Computed values

compound & space group & case & theory & remark & result & lab value \\
\hline
TiTa$_2$Nb$_2$ & #12 & - & DFT-PBEsol & - & V/N 17.4 Å3/atom & - \\
D019 WCo$_3$ & #194 & +3% biaxial strain in the (10-10) plane, other dimensions held & DFT-r2SCAN & - & average distance from each atom to its closest neighbor 2.512 Å; minimum first-shell coordination distance d$_{min}$ of W 2.543 Å; longest W–X distance (X = first-shell neighbor) 2.602 Å & - \\
KBeN & #64 & - & PET-OMat-S (machine-learned potential) & doubtful: it relaxed to a cell whose proportions differ from the given one's by over 8% & V/N 15.3 Å3/atom & - \\
Be$_3$Hg$_2$ZnS$_6$ & #156 & -1.2% biaxial strain in the (0001) plane & DFT-PBEsol & - & strain energy 2.186 meV atom⁻¹; mean in-plane stress σ$_∥$ (positive = tensile) -1.626 GPa & - \\
K2NiF4-type Sr$_2$VO$_4$ & - & +0.8% biaxial strain in the (100) plane & r²SCAN+D3(BJ)-ATM & - & electronic density of states near the Fermi level (within about 0.2 eV) 0.273 states/eV per atom; spin polarization near the Fermi level 97.20 %; maximum local spin moment 0.854 Bohr magnetons; strain energy 1.473 meV atom⁻¹; mean in-plane stress σ$_∥$ (positive = tensile) 2.255 GPa & - \\
PdPtBr$_6$ & #148 & - & PET-OMat-S (machine-learned potential) & - & shear modulus (VRH average) 7.28 GPa; polycrystalline Young's modulus (Hill) 19.81 GPa; elastic constant C$_{11}$ 29.00 GPa; elastic constant C$_{12}$ 13.80 GPa; elastic constant C$_{13}$ 22.48 GPa; elastic constant C$_{33}$ 56.08 GPa & - \\
Al$_2$In$_2$PAsSb$_2$ & #8 & -0.5% uniaxial strain along [100] & DFT-PBEsol & - & V/N 27.6 Å3/atom & - \\
KLiHgTe$_2$ & #119 & - & DFT-PBEsol & - & enthalpy of formation -0.73 eV/atom & - \\
Li$_2$HgBr$_4$ & #121 & at 0.5 GPa & r²SCAN+D4 & - & total (electronic + ionic) dielectric constant 6.6 & - \\
LaYLuF$_3$Br$_6$ & #8 & - & r²SCAN+D3(BJ)-ATM & - & total (electronic + ionic) dielectric constant 7.2 & - \\
CsNa2CeCl6 & R3 & - & PBE0 & - & V/N 31.6 Å3/atom & - \\
Ir$_2$RhCu & #99 & - & MS1 & - & electronic density of states near the Fermi level (within about 0.2 eV) 0.680 states/eV per atom; mean magnitude of the group velocity on the Fermi surface 5.115 10⁵ m/s & - \\
Y2BiO2 & I4/mmm & +3% uniaxial strain along [100] & PET-OMat-S (machine-learned potential) & - & lowest zone-center optical phonon frequency (negative if imaginary) 56.80 cm⁻¹ & - \\
Ta$_5$W & #123 & - & PET-OMat-S (machine-learned potential) & - & enthalpy of formation -0.03 eV/atom & - \\
Fe$_9$Ge & #12 & at 20 GPa & HISS & - & calculated E$_{gap}$ 0.00 eV & - \\
ZrNbMoN$_3$ & #182 & - & DFT-r2SCAN & - & V/N 11.0 Å3/atom & - \\
IrPt2Cu & Pmmm & - & RPA@r²SCAN & doubtful: it includes the strain energy of another functional's geometry & enthalpy of formation -0.01 eV/atom & - \\
V$_2$B$_3$ & #63 & +2% biaxial strain in the (001) plane & DFT-PBEsol & - & lowest zone-center optical phonon frequency (negative if imaginary) 183.7 cm⁻¹ & - \\
AgBrCl & #11 & +2% uniaxial strain along [010] & r²SCAN+D3(BJ) & - & electronic density of states near the Fermi level (within about 0.2 eV) 0.725 states/eV per atom; strain energy 1.507 meV atom⁻¹; uniaxial stress (tension positive) 0.927 GPa & - \\
Hf$_2$GaPb$_3$ & #115 & at 3 GPa & SevenNet-0 (machine-learned potential) & - & V/N 23.6 Å3/atom & - \\
Zr$_2$HfGeO$_8$ & #82 & - & DFT (LDA) & - & V/N 10.5 Å3/atom & - \\
mercuric oxide & #186 & on the lattice of CdO & DFT-PBEsol & - & electronic density of states near the Fermi level (within about 0.2 eV) 0.097 states/eV per atom & - \\
CdZn$_4$Se$_2$Te$_3$ & #160 & - & DFT-r2SCAN & - & lowest zone-center optical phonon frequency (negative if imaginary) 27.56 cm⁻¹ & - \\
Ba2Zn3Si & P-6m2 & - & AM05 & doubtful: it includes the strain energy of another functional's geometry & enthalpy of formation -0.23 eV/atom & - \\
gamma-Sr$_2$GeSe$_4$ & - & -2.25% biaxial strain in the (001) plane & PET-OMAD-S (machine-learned potential) & - & V/N 27.3 Å3/atom & unstrained Sr2GeSe4 (Ama2): volume = 28.70 Å³/atom (diffraction) \\
Ba4Te3O & Pm-3m & - & PET-MAD-S 1.6+D3(BJ) (machine-learned potential) & - & v$_L$ (polycrystal) 3.601 km s⁻¹; transverse wave speed c$_T$ in a polycrystalline solid 2.140 km s⁻¹; Debye temperature from elastic constants 208.2 K & - \\
isoferroplatinum (FePt$_3$) & - & - & r²SCAN+SOC & not the ground state & electronic density of states near the Fermi level (within about 0.4 eV) 0.829 states/eV per atom; maximum local spin moment 3.506 Bohr magnetons; maximum absolute site-resolved orbital moment m$_{orb}$ 0.075 Bohr magnetons & ordered moment = 3.3 μB (for Fe, neutron diffraction) \\
Cs$_2$TiSe$_3$ & #63 & +1% biaxial strain in the (010) plane & RS-DDH & - & calculated smallest valence-to-conduction band gap at the same k-point 2.398 eV & - \\
Ba$_2$Ag$_2$Al & #71 & - & PET-OMAD-S (machine-learned potential) & - & K$_0$ 27 GPa & - \\
NbCu$_2$Ag & #123 & - & DFT (LDA) & - & enthalpy of formation 0.10 eV/atom & - \\
K$_3$Ag$_3$P$_2$ & #166 & - & DFT-PBEsol & - & enthalpy of formation -0.32 eV/atom & - \\
Ga$_2$Si$_2$S$_3$O$_3$ & #1 & - & DFT-r2SCAN & - & total (electronic + ionic) dielectric constant 10.6 & - \\